Crystal & Symmetry & measured & Theory & V/N [A^3/atom] \\
\hline
RhSb & Pnma & volume = 18.23 Å³/atom (diffraction) & r2SCAN+rVV10 & 18.4 \\
CaFeO$_{2}$ & P-42$_{1}$m, tetragonal & CaFeO2 (P4/mmm): volume = 12.69 Å³/atom (diffraction) & r2SCAN meta-GGA & 12.5 \\
ordered Hf$_{0.5}$Zr$_{0.5}$O$_{2}$ & I4$_{1}$/a, tetragonal & - & r2SCAN meta-GGA & 11.2 \\
scandium(III) fluoride & Pm-3m, cubic & volume = 16.15 Å³/atom (300 K, diffraction) & r2SCAN meta-GGA & 16.5 \\
Li3NiMoO5 & P-1 & - & r2SCAN+U & 9.1 \\
ThHg & P4/mmm, tetragonal & - & r2SCAN meta-GGA & 27.1 \\
BaPd$_{2}$As$_{2}$ & C2/m, monoclinic & - & r2SCAN+rVV10 & 21.0 \\
scheelite-type BaMoO4 & I41/a & volume = 16.67 Å³/atom (298 K, diffraction) & HSE06 hybrid DFT & 16.9 \\
MgBCH & P2/m, monoclinic & - & r2SCAN meta-GGA & 9.4 \\
cesium metatantalate & R3m, rhombohedral & - & r2SCAN+rVV10 & 14.4 \\
NiCr$_{2}$Se$_{2}$S$_{2}$ & Imma, orthorhombic & - & r2SCAN meta-GGA & 18.3 \\
PtSc$_{6}$Cl$_{10}$ & P-1, triclinic & - & r2SCAN+rVV10 & 23.4 \\
tetragonal bismuth(III) oxychloride & P4/nmm, tetragonal & volume = 18.59 Å³/atom (diffraction) & r2SCAN+D4 & 18.7 \\
Sn$_{3}$O(PO$_{4}$)F & P3, trigonal & - & r2SCAN meta-GGA & 16.9 \\
ScTi$_{2}$N$_{2}$ & Immm, orthorhombic & - & r2SCAN meta-GGA & 12.3 \\
defect chalcopyrite zinc selenogallate & I-4, tetragonal & - & r2SCAN meta-GGA & 24.2 \\
beta-gallium monotelluride & - & GaTe (C2/m): volume = 29.94 Å³/atom (diffraction) & r2SCAN+rVV10 & 30.6 \\
BaPtSn & P213 & - & r2SCAN meta-GGA & 30.4 \\
La2MgZrO6 & P21/c & - & r2SCAN meta-GGA & 13.3 \\
TaVH3 & P4/nmm & - & r2SCAN meta-GGA & 7.7 \\
CuAlGe$_{2}$As$_{4}$ & I-4, tetragonal & - & r2SCAN+rVV10 & 21.9 \\
NbO$_{2}$(ClO$_{2}$) & Pc, monoclinic & - & r2SCAN+rVV10 & 14.6 \\
CuTlInGa$_{3}$ & P4/nmm, tetragonal & - & r2SCAN meta-GGA & 20.8 \\
Sr(SCN)2 & C2/c & volume = 19.12 Å³/atom (diffraction) & r2SCAN meta-GGA & 19.5 \\
YScSe$_{2}$ & P6$_{3}$/mmc, hexagonal & - & r2SCAN meta-GGA & 22.5 \\
cerium disilicide & P6/mmm, hexagonal & - & r2SCAN meta-GGA & 19.7 \\
PdAu$_{3}$ & I4/mmm, tetragonal & - & r2SCAN meta-GGA & 16.8 \\
Au$_{3}$NbTe$_{4}$ & Fmm2, orthorhombic & - & r2SCAN meta-GGA & 30.1 \\
Sr3O(O2)2 & Imm2 & - & r2SCAN meta-GGA & 15.2 \\
Yb2CdSb2 & Cmc21 & volume = 28.87 Å³/atom (120 K, diffraction) & r2SCAN+rVV10 & 27.7 \\
Mg$_{2}$PdPt & I4/mmm, tetragonal & - & GGA-PBEsol & 15.4 \\
KZn(SO4)Br & No. 85 & - & r2SCAN meta-GGA & 17.2 \\